Calculated properties

Rb<sub>4</sub>I<sub>3</sub>BrF<sub>4</sub> (space group Amm2, no. 38), uniaxial strain ∥ [001]: +1% | MACE-MPA-0+D3(BJ) (machine-learned potential) | V/N 29 Å³/atom
LiScPtSi (lithium scandium platinum silicide) (space group F-43m, no. 216) | SevenNet-l3i5 (machine-learned potential) | V/N 15 Å³/atom
RbCsPtF<sub>6</sub> (rubidium cesium platinum fluoride) (space group P312, no. 149) | PBEsol (remark: doubtful) | hole effective mass (harmonic mean over directions) 7.804 m0
Ta2Mn2Ir3Rh (space group Fmmm) | PBEsol | magnetic moment per atom 0.5 Bohr magnetons per atom
NaRuPb<sub>2</sub>O<sub>6</sub> (sodium ruthenium lead oxide) (space group R3, no. 146) | r2SCAN+rVV10 | DOS within ~0.2 eV of E<sub>F</sub> 0.243 states/eV per atom | spin polarization near the Fermi level -49.49 % | maximum local spin moment 1.420 μ_B
SnGeS2 (space group Pm) | rVV10 | arithmetic mean of the Voigt and Reuss shear moduli 17.37 GPa | E<sub>Hill</sub> 42.92 GPa | Poisson's ratio (Hill) 0.235
CsLiZnO<sub>2</sub> (cesium lithium zinc oxide) (space group P3m1, no. 156) | PET-OMAD-S (machine-learned potential) | lowest zone-center optical phonon frequency (negative if imaginary) 62.08 cm-1 | average lattice thermal conductivity at 300 K 2.902 W m-1 K-1 | κ<sub>lat</sub> ⊥ c at 300 K 3.504 W m-1 K-1 | κ<sub>L</sub> along the c axis at 300 K 1.698 W m-1 K-1 | isotopically pure lattice thermal conductivity κ<sub>pure</sub> at 300 K, averaged over x, y and z 2.915 W m-1 K-1
RbNaTiO<sub>3</sub> (rubidium sodium titanium oxide) (space group Cmcm, no. 63) | PBEsol | computed bandgap 3.6 eV
TiW2Al2 (space group P4/mbm) | PBEsol | formation energy 0.0 eV atom⁻¹
LaIn<sub>2</sub>AuO<sub>6</sub> (lanthanum indium gold oxide) (space group P-1, no. 2) | r2SCAN | computed bandgap 2.3 eV
RhO<sub>2</sub>F<sub>6</sub> (space group P-1, no. 2) | MACE-MPA-0+D3(BJ) (machine-learned potential) | lowest zone-center optical phonon frequency (negative if imaginary) 45.49 cm-1
intermetallic HfNbV<sub>4</sub> (space group F-43m, no. 216) | HSE12s | computed bandgap 0.0 eV
Fe<sub>3</sub>GaSi<sub>2</sub> (iron gallium silicide) (space group P6/mmm, no. 191), -1.6% biaxial strain parallel to (0001) | HSE06 | V/N 14 Å³/atom
intermetallic MgLaZn (space group P-62m, no. 189) | r2SCAN | compression modulus 45 GPa
Ag<sub>2</sub>InBSe<sub>4</sub> (space group I-4, no. 82) | PET-OMat-S (machine-learned potential) | formation energy -0.2 eV atom⁻¹
NbTa<sub>2</sub>C<sub>2</sub> (niobium tantalum carbide) (space group R-3m, no. 166) | r2SCAN | phonon-induced electrical resistivity parallel to the basal plane at 300 K 19.56 μΩ-cm | c-axis electron-phonon resistivity at 300 K 10.69 μΩ-cm | electron-phonon coupling constant λ 0.419 | electron mean free path at 300 K 8.736 nm
intermetallic NbCo<sub>4</sub>Al<sub>5</sub> (space group P4/mmm, no. 123) | BEEF-vdW | lowest zone-center optical phonon frequency (negative if imaginary) 95.33 cm-1
aluminum(III) oxide (space group R-3, no. 148) | PBEsol (remark: without LO-TO splitting) | highest optical phonon frequency at Γ 728 cm-1; vs lab value: Al2O3 (corundum, R-3c): highest zone-centre phonon 751 cm⁻¹ (ceramic, Raman backscattering)
Cu<sub>2</sub>InAlS<sub>4</sub> (copper indium aluminum sulfide) (space group I-42m, no. 121) | AM05 | lowest zone-center optical phonon frequency (negative if imaginary) 72.17 cm-1
Mg2AuGaSe4 (space group I-42m), at 6 GPa | PET-OMat-S+D3(BJ) (machine-learned potential) | lowest zone-center optical phonon frequency (negative if imaginary) -36.10 cm-1
LiAgSe (space group F-43m) | r2SCAN | V/N 20 Å³/atom
GaAlNP (space group Pmn21) | HSE06 | electron effective mass m* 0.19 m0
intermetallic WMo<sub>2</sub>Cr (space group F-43m, no. 216), -1.5% biaxial strain parallel to (001) | HSE06 | E<sub>strained</sub> − E<sub>unstrained</sub> 11.57 meV/atom | average in-plane stress (tensile positive) -9.357 GPa
Li2MgBrCl3 (space group Amm2) | PBEsol | compression modulus 26 GPa
BeMg<sub>2</sub>O<sub>3</sub> (beryllium magnesium oxide) (space group Imm2, no. 44) | r2SCAN+rVV10 | computed smallest direct gap 4.867 eV
NaAu<sub>2</sub>AlF<sub>6</sub> (sodium gold aluminum fluoride) (space group R-3, no. 148) | WC | V/N 13 Å³/atom
In<sub>3</sub>Al<sub>3</sub>P<sub>5</sub>Bi (space group P3m1, no. 156) | MS-B86bl | DOS within ~0.4 eV of E<sub>F</sub> 0.148 states/eV per atom
Al<sub>2</sub>Se<sub>2</sub>Te (space group I4<sub>1</sub>md, no. 109), pressure: 4 GPa | OFR2 | computed smallest direct gap 2.406 eV
intermetallic WPd<sub>3</sub> (space group I4/mmm, no. 139), pressure: 5 GPa | HSE06 | V/N 14 Å³/atom
Ge<sub>2</sub>Te<sub>3</sub> (space group P-31m, no. 162) | r2SCAN+rVV10 | DOS within ~0.4 eV of E<sub>F</sub> 0.357 states/eV per atom
HfTiSi (hafnium titanium silicide) (space group P-62m, no. 189) | PET-OMat-S (machine-learned potential) | arithmetic mean of the Voigt and Reuss shear moduli 74.18 GPa | E<sub>Hill</sub> 188.6 GPa | elastic modulus C<sub>11</sub> 230.9 GPa | elastic modulus C<sub>12</sub> 85.88 GPa | elastic modulus C<sub>13</sub> 104.6 GPa | elastic modulus C<sub>33</sub> 188.8 GPa
LiNbO3-type magnesium titanium trioxide (space group R3c, no. 161), (10-10)-plane biaxial strain: +2%, cell clamped out of plane | r2SCAN | E<sub>strained</sub> − E<sub>unstrained</sub> 9.646 meV/atom | average in-plane stress (tensile positive) 7.187 GPa